Computed values

Q: What does r2SCAN give for Co13Ga3 (space group Amm2)?
A: The volumetric mass density is 8.92 g/cm³, the ΔE vs. competing phases is 49 meV/atom, the cohesive energy (E_coh) is 4.39 eV/atom and the density of states at the Fermi level is 0.46 per eV per atom.

Q: What does r2SCAN give for LiMn2CuAs2 (space group P-4m2)?
A: The average volume per atom is 17.0 Å³ per atom.

Task: estimate the r²SCAN+rVV10 result for CrSiTe3 (space group R-3).
Answer: computed band-gap energy 0.66 eV
When it is measured, the band gap is 0.4 eV (layered rhombohedral R-3, single crystal, 300 K, UV-visible absorption).

Task: estimate the r2SCAN result for the (210) monoclinic TiVPd2Si2 surface (space group #11).
Answer: surface formation energy 1.78 J/m²

Q: What does HSE06 give for hexagonal RbBC8 (space group #189)?
A: The computed band-gap energy is 0.62 eV.

Q: What does r²SCAN+rVV10 give for rhombohedral Cu5TeS4 (space group #166)?
A: The volumetric mass density is 5.29 g/cm³, the ΔE vs. competing phases is 24 meV/atom, the cohesive energy (E_coh) is 3.77 eV/atom and the density of states at the Fermi level is 0.64 per eV per atom.

Task: estimate the r²SCAN+rVV10 result for monoclinic TiMn3RuP4 (space group #11).
Answer: E_f -0.73 eV/atom

Task: estimate the r2SCAN result for monoclinic Pb2HfReO6 (space group #12).
Answer: maximum local magnetic moment 1.38 μB, magnetisation μ0M 0.00 T and energy gain of the FM state over the most stable alternative spin configuration -70 meV per magnetic atom